First-principles data

Task: estimate the r2SCAN+D3(BJ) result for SnSiS2Te2 (#4).
Answer: volume 31.9 Å³/atom

Q: What does r2SCAN give for Li2PbGeSeS3 (#8)?
A: The volume is 21.8 Å³/atom.

Task: estimate the Stillinger-Weber (force field) result for Cd5SeTe4 (#160).
Answer: volume 32.7 Å³/atom

Task: estimate the PBEsol result for HfZr2SiC4 (#156) ((11-20) in-plane biaxial strain of -0.75%).
Answer: volume 14.4 Å³/atom

Q: What does HSE06 give for SrPtO3 (#74)?
A: The volume is 12.3 Å³/atom.

Task: estimate the LDA result for potassium metagallate (#122).
Answer: volume 14.2 Å³/atom
As measured, KGaO2 (Pbca) has a volume of 15.07 Å³/atom (diffraction).

Task: estimate the MACE-MPA-0 (machine-learned potential) result for barium aluminate (#5).
Answer: volume 15.5 Å³/atom
Experiment gives BaAl2O4 (P6322) a volume of 14.88 Å³/atom (diffraction).

Task: estimate the PBEsol result for Rb2LuGaBr6 (R-3).
Answer: volume 34.9 Å³/atom

Task: estimate the r2SCAN result for Ga4BiSb3 (#215).
Answer: volume 29.6 Å³/atom

Q: What does SCAN+rVV10 give for ZrTiN2O (#42)?
A: The volume is 15.8 Å³/atom.

Q: What does r2SCAN give for CaIn2TiO6 (#146)?
A: The volume is 12.4 Å³/atom.

Task: estimate the SevenNet-0 (machine-learned potential) result for PdAuAgIn (#119) ((100) in-plane biaxial strain of -2.4%).
Answer: volume 17.8 Å³/atom

Q: What does mBEEF give for InBN2 (#115)?
A: The volume is 10.0 Å³/atom.

Q: What does LDA give for PtCoO2 (#166) (at 10 gigapascals)?
A: The volume is 9.5 Å³/atom.

Task: estimate the PBEsol result for InBY4Sb6 (Cm).
Answer: volume 31.5 Å³/atom

Task: estimate the PET-MAD-S 1.6+D3(BJ) (machine-learned potential) result for sulfur dioxide (#1) (at 1 gigapascals).
Answer: volume 16.6 Å³/atom
When SO2 (Aea2) at ambient pressure is measured, the volume is 18.45 Å³/atom (143 K, diffraction).